| crystal | symmetry | case | functional | remark | result | observed |
|---|---|---|---|---|---|---|
| Rh2Mg | No. 227 | - | DFT (r2SCAN) | - | density of electronic states g(E) within roughly 0.2 eV on either side of the Fermi level 0.954 states/eV per atom | - |
| RuSrP | No. 129 | (001) in-plane biaxial strain of -2.4%, no out-of-plane cell relaxation | SCAN | - | calculated VBM–CBM gap 0.00 eV | - |
| niobium arsenide | No. 109 | +1% biaxial strain parallel to (110) | DFT (PBEsol) | - | average volume per atom 17.5 Å³/atom | unstrained NbAs (I41md): volume 17.39 Å³/atom (diffraction) |
| cadmium sulfide | No. 160 | +0.75% biaxial strain parallel to (0001) | DFT (PBEsol) | - | lowest zone-center optical phonon frequency (negative if imaginary) 30.03 1/cm | - |
| Sn3S5Te | No. 156 | - | rev-vdW-DF2 | doubtful: it includes the strain energy of another functional's geometry | ΔEf -0.42 eV per atom | - |
| VWS2Se2 | No. 156 | - | mBEEF | - | magnetization M 0.17 Bohr magnetons per atom | - |
| Zr2Lu3YP6 | No. 38 | - | PET-OMat-S (machine-learned potential) | - | shear modulus (VRH average) 66.65 GPa; E_VRH 164.0 GPa; highest Γ-point phonon frequency of the simulation cell 329.0 1/cm; energy relative to the composition-weighted average of Y2ZrP3 and Lu2ZrP3 in their I4/mmm forms 2.684 meV per atom; polycrystalline Poisson's ratio ν (Hill average) 0.230; longitudinal wave velocity of the polycrystalline aggregate 5.336 km s⁻¹ | - |
| YAcRb2Se4 | No. 10 | - | DFT (PBEsol) | doubtful | me* 0.52 m_0 | - |
| YV2Al4 | I4/mmm | - | DFT (r2SCAN) | - | basal-plane resistivity due to electron-phonon scattering at 300 K 27.51 μΩ cm; 300 K lattice-scattering resistivity along c 24.31 μΩ cm; electron-phonon mass enhancement parameter λ 0.273; electron mean free path λ (300 K) 7.112 nm | - |
| GeNb2GaSb2 | No. 115 | - | hybrid DFT (HSE06) | - | density of electronic states g(E) within roughly 0.4 eV on either side of the Fermi level 0.307 states/eV per atom; highest Γ-point phonon frequency of the simulation cell 260.5 1/cm | - |
| CaCu2Ge2 | I4/mmm | - | hybrid DFT (HSE06) | - | density of electronic states g(E) within roughly 0.2 eV on either side of the Fermi level 0.253 states/eV per atom | - |
| HZO | No. 7 | - | PET-OMat-S (machine-learned potential) | - | average volume per atom 11.9 Å³/atom | - |